Calculated properties

Calculations on trigonal BiSrAsO6 [P312] (-1.2% biaxial strain in the (0001) plane) with r²SCAN yield an average volume per atom of 14.1 Å³/atom.

Calculations on BaTiP2O8 [P-3m1] with SOGGA11 yield an average volume per atom of 15.8 Å³/atom.

Calculations on AgAuGe2Se2S4 [Cm] with optB88-vdW yield an average volume per atom of 24.1 Å³/atom.

With rSCAN, we obtain for orthorhombic Zr2CB [Pmma] an average volume per atom of 13.8 Å³/atom.

With PET-OMAD-S (machine-learned potential), we obtain for Mg5SSe4 [Immm] an average volume per atom of 19.6 Å³/atom.

With SevenNet-l3i5 (machine-learned potential), we obtain for HfNb3CN3 [Amm2] an average volume per atom of 11.4 Å³/atom.

As measured, Ni4Mo (I4/m) has a volume of 11.66 Å³/atom (diffraction). Calculations on D1a Ni4Mo with MACE-MPA-0 (machine-learned potential) yield an average volume per atom of 11.8 Å³/atom.

Calculations on monoclinic LaAcCs2Se4 [P2/m] with PET-MAD-S 1.6 (machine-learned potential) yield an average volume per atom of 37.1 Å³/atom.